According to SevenNet-l3i5+D3(BJ) (machine-learned potential), an Al dopant on a Si site (Al_{Si}) in CrSiTe3 (R-3) (1 in every 6 substituted) has a substitution energy of -0.30 eV. At the PBE+D3(BJ) level, neutral Li in an interstitial position (Li_{i}) in ZrSnS2Se2 (Pm) (24-atom host supercell) shows a maximum atomic displacement in the host lattice of 0.299 angstrom. At the GGA-PBE level, a neutral S vacancy in a sheet of WSSe (36-atom cell) (remark: doubtful) shows an E_vac − E_CBM of 4.48 eV. At the GGA-PBE level, AlInP2 (P-4m2) shows a mass density of 3.614 g/cm³, a mean nearest-neighbour distance of 2.442 angstrom, an average nearest-neighbor distance around In (CN = 4) of 2.554 angstrom and an average nearest-neighbor distance around Al (CN = 4) of 2.405 angstrom. According to PBE+D3(BJ), Bi2SSeTe (R3m) has a formation energy of -0.39 eV per atom. According to PET-OMat-S (machine-learned potential), a neutral Al vacancy (V_{Al}) (next to 1 As and 3 Sb) in Al3PAsSb (P3m1) (24-atom supercell, elemental reference states) has a formation enthalpy of 1.95 eV. At the r2SCAN+D3(BJ) level, Sc2AlN3 (C2/m) (remark: doubtful: it includes the strain energy of another functional's geometry) shows a formation energy of -1.92 eV per atom. At the GGA-PBE level, MgZnO2 (P4/mmm) shows a Debye temperature from elastic constants of 641.3 K. At the MACE-MPA-0 (machine-learned potential) level, zinc-blende SnC shows an atomic volume of 16.1 Å3/atom. According to r2SCAN+D3(BJ), a 2D sheet of Ga4TeSeS2 (Cm) (1 monolayer) has a mean nearest-neighbour distance of 2.423 angstrom, a height difference Δz between the highest and lowest atoms of 4.852 angstrom, a unit cell dimension a of 3.752 angstrom and a length of lattice vector b of 6.476 angstrom. According to GGA-PBE, the (010) surface of GaAlSe3 (Cc) (6.8 Å thick film) has an E_vac − E_CBM of 4.15 eV. At the PET-MAD-S 1.6 (machine-learned potential) level, the (11-20) surface of NaTiAsCl (R3m) (5.2 Å thick film) shows a surface energy σ of 0.37 J m⁻². At the GGA-PBE level, a neutral Ge vacancy (next to 4 Si) in SnSi4Ge5 (Cm) (30-atom cell, from the pure elements) (remark: doubtful: it includes the strain energy of another functional's geometry) shows a formation enthalpy of 1.37 eV. At the r²SCAN level, the (001) surface of BeO (P42/mnm) (8.1 Å thick film) shows a surface energy σ of 1.95 J m⁻². According to HSE06@PBE, a 2D sheet of Mg2SnBr6 (C2/m) (2-layer slab) has an E_vac − E_CBM of 3.19 eV. According to r²SCAN, the (010) surface of PtCu5 (Cmmm) (21.5 Å thick film) (remark: doubtful: the k-mesh, or the interpolation on it, may be too coarse) has an average DOS within approximately ±0.2 eV of the Fermi level of 0.328 states/eV per atom. According to PET-MAD-S 1.6+D3(BJ) (machine-learned potential), a Ge dopant on a Ga site (Ge_{Ga}) (site 2 of 5) in Ga5P4As (Cm) (1 in every 15 substituted) has a substitution energy of 1.11 eV. At the PET-OMat-S (machine-learned potential) level, Ni5Pd3Si2Ge6 (Pm) shows a polycrystalline transverse sound velocity of 2.417 km s⁻¹ and a Debye temperature from elastic constants of 331.9 K. At the LDA level, RuIrO4 (Cmmm) (-1.5% biaxial strain in the (100) plane, {110} in the parent tetragonal cell) shows an average DOS within approximately ±0.4 eV of the Fermi level of 0.498 states/eV per atom. According to MACE-MPA-0 (machine-learned potential), Ta2SiC (P4/mmm) has a Debye temperature from elastic constants of 411.0 K. At the GGA-PBEsol level, the (010) surface of Al5P2As2Sb (Imm2) (4.0 Å film) shows a surface energy σ of 0.67 J m⁻². At the GGA-PBE level, the (11-20) surface of Rb2LiFeF6 (P-3m1) (6.1 Å thick film) shows a maximum atom-resolved spin moment of 3.920 Bohr magnetons. Experiment gives bulk ZnSnAs2 (I-42d) a band gap of 0.7 eV. At the GGA-PBEsol level, the (110) surface of chalcopyrite ZnSnAs2 (I-42d) (4.1 Å film) shows a theoretical band-gap energy of 0.86 eV. At the GGA-PBE level, Bi substituting for Si in Si4Ge3C (P-43m) (1 in 16) shows an average DOS within approximately ±0.4 eV of the Fermi level of 0.157 states/eV per atom. At the LDA level, ZrSiGeO6 (P2) shows an electron band mass of 0.77 m₀. At the GGA-PBE level, a Hf dopant on a Ti site (Hf_{Ti}) in TiW (Cmmm) (1 in every 16 substituted) shows an average DOS within approximately ±0.4 eV of the Fermi level of 1.235 states/eV per atom. At the GGA-PBE level, a neutral Si vacancy (V_{Si}) (site 1 of 4) in Ti3IrSi4 (Pmc21) (32-atom supercell, elemental reference states) shows a formation enthalpy of 1.17 eV. At the PBE+D3(BJ) level, the (100) surface of GeSiO4 (P21) (4.4 Å thick film) shows an ionization energy of 8.34 eV. According to PET-OMat-S (machine-learned potential), a neutral Mo-on-P antisite in NiMoP2 (P63/mmc) (32-atom cell, from the pure elements) has a formation enthalpy of 3.35 eV. Experiment gives Ni3Fe (Pm-3m) a volume of 11.14 Å³/atom (diffraction). At the EAM (force field) level, L12 Ni3Fe (Pm-3m) shows an atomic volume of 11.1 Å3/atom. At the PBEsol+SOC level, a (001) film of Al (about 10 Å thick, with Ag for the outermost Al) (remark: doubtful) shows an average DOS within approximately ±0.2 eV of the Fermi level of 0.465 states/eV per atom. Measurements on bulk Bi2Se2Te (alloy, R-3m) find a band gap of 0.25 eV (ARPES at 10-80 K). At the LDA (VWN) level, a sheet of skippenite (Bi2Se2Te) (R-3m) (3 layers) shows a theoretical band-gap energy of 0.55 eV.